Calculated properties

Crystal & Symmetry & Case & experiment & Functional & Remark & Calculated bandgap energy [eV] \\
\hline
In$_{5}$Ru$_{4}$Fe & P4/mmm & at 10 GPa & - & PBEsol+SOC & - & 0.00 \\
Fe7Sn7F34 & C2/m & on the lattice of Fe7Pb7F34 & - & LDA+U & - & 0.37 \\
Pd$_{2}$Pt$_{2}$La$_{4}$As$_{3}$P & C2 & biaxial ε$_{∥}$ = +1%, (001) plane & - & GGA-PBEsol & - & 0.00 \\
B2 AlRu & Pm-3m & (110)-plane biaxial strain: +1.6%, cell clamped out of plane & unstrained AlRu (Pm-3m): band gap = 0 eV (metallic, no gap) & PBEsol+SOC & - & 0.00 \\
PtSSe & P3m1 & biaxial ε$_{∥}$ = +1.5%, (0001) plane & - & vdW-DF & - & 0.00 \\
Au$_{5}$PtPdFe & Pmm2 & - & - & HISS & not the ground state & 0.00 \\
PbS$_{2}$ & I4/mcm & - & - & HSE & - & 0.56 \\
TaVO5 & Pmc21 & - & - & r²SCAN & - & 2.04 \\
HgS & R3m & - & HgS (phase not stated): band gap = 2.0 eV (pigment vermilion) & B1WC & - & 0.24 \\
antiperovskite Ba3SnO & Pm-3m & - & - & GGA-PBEsol & - & 0.00 \\
full-Heusler ZrCo2Ga & Fm-3m & -2% biaxial strain in the (001) plane & - & r²SCAN & - & 0.00 \\
BiSc$_{3}$N$_{2}$ & P6$_{3}$/mmc & constrained to the Sc$_{3}$InN$_{2}$ lattice & - & GGA-PBEsol & - & 0.00 \\
IrTe$_{6}$Br$_{3}$ & R-3c & constrained to the IrTe$_{6}$I$_{3}$ lattice & - & HSE06@PBE & - & 1.70 \\
Nb$_{5}$Si$_{3}$ & I4/mcm & biaxial ε$_{∥}$ = -3.6%, (110) plane & unstrained Nb5Si3 (I4/mcm): band gap = 0 eV (metallic, no gap) & HSE & - & 0.00 \\
Al$_{4}$In$_{2}$N$_{5}$As & P3m1 & - & - & vdW-DF3-opt2 & - & 0.00 \\
rokühnite (H$_{4}$FeO$_{2}$Cl$_{2}$) & - & uniaxial strain ε = +3% along [001] & - & r2SCAN+rVV10 & doubtful & 0.63 \\
Cd$_{2}$Pb$_{3}$S$_{5}$ & I4/mmm & biaxial ε$_{∥}$ = +0.75%, (100) plane & - & GGA-PBEsol & - & 0.35 \\
Y$_{3}$O & R-3c & - & - & sX-LDA & - & 0.00 \\
AlRuZr$_{4}$C$_{2}$ & P-6m2 & at 4 GPa & - & PBEsol+DMFT & - & 0.00 \\
MgTl2CdF6 & P4/mmm & at 12 GPa & - & HSE & - & 4.96 \\
Al$_{2}$Pd$_{5}$ & C2/c & - & - & DFT-LDA & - & 0.00 \\
Pt2MoS4Se2 & P-6m2 & - & - & TASK & - & 0.00 \\
Al$_{2}$B$_{4}$NAs$_{5}$ & Cm & - & - & TASK & - & 0.70 \\
VIr4Ni3 & I4/mmm & - & - & GGA-PBEsol & - & 0.00 \\